Calculated properties

| Formula | Space group | Case | experimental value | Method | Remark | Result |
|---|---|---|---|---|---|---|
| 3C-SiC | F-43m | +1.5% uniaxial strain parallel to [111] | unstrained SiC (F-43m): volume = 10.35 Å³/atom (diffraction) | CHGNet 0.3.0 (machine-learned potential) | - | V/N 11 Å³ per atom |
| WTiN2 | P-6m2 | - | - | PBEsol | doubtful | unscreened plasma frequency along c 1.257 eV |